Computed values

| Compound | Space group | Case | Functional | Remark | Result | experimental value |
|---|---|---|---|---|---|---|
| L12 PdAu3 | Pm-3m | - | DFT-PBEsol | without LO-TO splitting | highest Γ-point phonon frequency 174 cm-1 | - |
| GdTaO₄ (gadolinium orthotantalate) | P2/c | - | SCAN | - | net magnetic moment μ 1.17 μB per atom | GdTaO4 (C2/c): saturation moment per atom = 1.147 μB (powder, saturating magnetisation at 2 K and 9 T) |
| Ga₂Al₃P₄As | R3m | - | DFT-r2SCAN | without LO-TO splitting | highest Γ-point phonon frequency 473 cm-1 | - |
| V₂Ti₂O₇ | Ima2 | - | PBE+U | - | cell length a 10.37 Å; unit cell dimension b 6.932 Å; cell length c 7.572 Å | - |
| wurtzite indium mononitride | P6₃mc | (112̄0) in-plane biaxial strain of -2.25%, no out-of-plane cell relaxation | DFT-PBEsol | - | average nearest-neighbor distance 2.125 Å; minimum distance from In to its nearest neighbors 2.125 Å; longest In–X distance (X = first-shell neighbor) 2.133 Å | - |
| Ta (elemental tantalum) | Im3̄m | - | DFT-r2SCAN | - | bulk modulus B 205 GPa | bulk modulus = 197 GPa (polycrystal, 293 K) |
| In₂GaAlN₄ | Cm | -2% strain applied along the [100] axis | BLYP+D3(BJ) | - | calculated energy band gap 0.94 eV | - |
| rock-salt lanthanum monoarsenide | Fm3̄m | +1% strain applied along the [111] axis | DFT-PBEsol | - | lowest zone-center optical phonon frequency (negative if imaginary) 127.6 cm-1 | - |